Simulation summary

compound	space group	case	experimental value	functional	remark	result
chalcopyrite silver gallium selenide	-	-	volume 24.26 Å³/atom (diffraction)	MACE-MPA-0 (machine-learned potential)	-	atomic volume 25.8 Å³/atom
Al2PSb	P3m1, trigonal	(11-20) face, 10.2 Å thick film	-	HSE06@PBE	-	calculated Eg^dir 1.708 eV
wurtzite magnesium oxide	-	(10-10) face, 5.7 Å thick film	MgO (Fm-3m): electron affinity 1 eV	GGA-PBEsol	-	E_vac − E_CBM 2.66 eV
rock-salt NaCl	Fm-3m	(110) surface, 12.1 Å film	NaCl (Fm-3m): electron affinity 0.5 eV (single crystal, from Ag vacuum threshold minus Ag contact barrier, internal photoemission threshold)	HSE06@PBE	-	E_vac − E_CBM 1.73 eV
CsK5Cl6	C2/m, monoclinic	-	-	PBEsol+D3(BJ)	-	calculated max. energy gap near EF 4.842 eV; calculated E_LUMO − E_HOMO 4.842 eV
NiAs-type titanium monosulfide	-	(10-10) face, 8.5 Å thick film	-	GGA-PBEsol	-	E_vac − EF 3.91 eV
TlGaTeS	R3m, rhombohedral	nanosheet, 4 ML	-	PBE+D3(BJ)	-	energy of cleavage 0.33 J/m2
rhombohedral bismuth	R-3m, rhombohedral	(0001) face, 3.9 Å thick film	-	LDA	-	E_vac − E_CBM 4.44 eV
BaMg4Si3	P4/mmm, tetragonal	neutral interstitial Mg, pure-element reservoirs, 32-atom supercell	-	GGA-PBE	-	energy of formation 1.06 eV
MoRu	P-6m2	(11-20) surface, 9.6 Å film	-	PW91	-	density of states N(E) averaged over approximately EF ± 0.2 eV 1.028 states/eV per atom
GeSi5	P3m1, trigonal	-	-	PET-OMAD-S (machine-learned potential)	-	heat of formation 0.01 eV per atom
ZnZrF6	Fm-3m	neutral F interstitial, 32-atom cell	-	r²SCAN	-	total magnetic moment per cell 1 μ_B; maximum site-projected spin moment 0.513 μ_B
TiPdSi2	P21/m	(010) surface, 5.3 Å film	-	GGA-PBE	-	γ_surf 1.36 J/m2
TaMoN	P4/nmm	(100) surface, 7.7 Å film	-	GGA-PBE	-	γ_surf 3.12 J/m2
AuCuSn2	P-3m1	(10-10) surface, 11.0 Å film	-	GGA-PBEsol	-	γ_surf 0.84 J/m2
Mo2CuAl5	P4/mmm	neutral Cu-on-Mo antisite (next to 12 Al), 32-atom cell, from the pure elements	-	PW91	doubtful: it includes the strain energy of another functional's geometry	energy of formation 1.26 eV